Simulation summary

MS2 run on SnSiGe2O8 (space group P-1), -0.5% biaxial strain in the (001) plane finished: hole effective mass mh* harmonically averaged over directions = 1.358 m₀, elastic strain energy = 0.643 meV per atom, mean in-plane normal stress in the tension-positive convention = -2.182 GPa
PBE+D3(BJ) run on Ga4TeSe2S (space group P3m1, trigonal) finished: V/N = 25.0 A^3/atom
r2SCAN run on AlB2-type ZrB2 finished: D(E) averaged from about 0.2 eV below to about 0.2 eV above EF = 0.102 states/eV per atom
LDA run on Pb2Rh3Se2 (space group R-3m, rhombohedral) finished: D(E) averaged from about 0.2 eV below to about 0.2 eV above EF = 0.473 states/eV per atom
EAM (force field) run on B2 WMo (space group Pm-3m), +0.75% biaxial strain in the (001) plane finished: lowest q = 0 optical phonon frequency ν_opt (minus sign if imaginary) = 189.8 cm⁻¹
r2SCAN run on cubic MnSrO3, in the SrVO3 lattice (remark: doubtful) finished: D(E) averaged from about 0.2 eV below to about 0.2 eV above EF = 0.114 states/eV per atom, spin polarization P close to the Fermi level = -35.61 %
PET-OMat-S (machine-learned potential) run on CaMg2Bi2 (space group P-3m1) finished: V/N = 30.9 A^3/atom [experiment: volume 29.76 Å³/atom (diffraction)]
PBEsol run on Al4PSb3 (space group P-4m2), +1.5% shear strain between [001] and [110] finished: mean nearest-neighbour distance = 2.568 Å, shortest P–neighbor distance in the first coordination shell = 2.451 Å, longest P bond length in the first coordination shell = 2.460 Å
LAK run on NbHfN2 (space group P4/mmm, tetragonal) finished: D(E) averaged from about 0.2 eV below to about 0.2 eV above EF = 0.416 states/eV per atom, Fermi-surface average of vF = 8.701 10⁵ m/s
PBEsol run on TiHfPb2O6 (space group P4mm, tetragonal), biaxially strained by +2% in the (001) plane (remark: doubtful) finished: conduction-band effective mass = 0.31 m₀
SCAN run on L12 Ni3Ge finished: Fermi-surface average of vF = 1.685 10⁵ m/s
PBEsol run on NiAgAsCl (space group R3m, rhombohedral), in the AgNiPCl lattice finished: D(E) averaged from about 0.2 eV below to about 0.2 eV above EF = 0.607 states/eV per atom, Fermi-surface average of vF = 3.008 10⁵ m/s